Calculated properties

ZnSc$_{2}$In (Pmmm) by DFT (PBEsol) -> E$_{form}$ -0.45 eV per atom
B$_{4}$PAsSb$_{2}$ (Amm2) by r2SCAN meta-GGA -> E$_{form}$ 0.12 eV per atom
Sr$_{3}$YAl$_{8}$ (P3m1) by HSE06 hybrid DFT (remark: doubtful: it includes the strain energy of another functional's geometry) -> E$_{form}$ -0.30 eV per atom
HfTaPd$_{10}$ (C2/m) by HSE06 hybrid DFT -> E$_{form}$ -0.66 eV per atom
PtNi$_{3}$ (R$\bar{3}$m) by SOGGA -> E$_{form}$ 0.04 eV per atom
Y$_{4}$SbS$_{3}$ (I4/mmm) by PET-MAD-S 1.6 (machine-learned potential) -> E$_{form}$ -2.02 eV per atom
Zr$_{2}$MnFeRu$_{4}$ (I4/mmm) by HSE06 hybrid DFT -> E$_{form}$ -0.47 eV per atom
Cu3SbSe4 (I-42m) by PBEsol+D3 (remark: doubtful: it includes the strain energy of another functional's geometry) -> E$_{form}$ -0.13 eV per atom; vs lab value: formation enthalpy = -0.231 eV per atom (at 298 K, by electromotive force measurements)
Ba$_{2}$SrRuS$_{6}$ (I4/m) by SevenNet-l3i5 (machine-learned potential) -> E$_{form}$ -1.18 eV per atom
CaMgSn2O6 (Imm2) by r2SCAN+D3(BJ) -> E$_{form}$ -2.38 eV per atom
Ca$_{3}$SnF$_{2}$ (Cmcm) by r2SCAN+D3(BJ) -> E$_{form}$ -2.53 eV per atom
Pb2CdSnSe4 (P2/m) by DFT (PBEsol) -> E$_{form}$ -0.49 eV per atom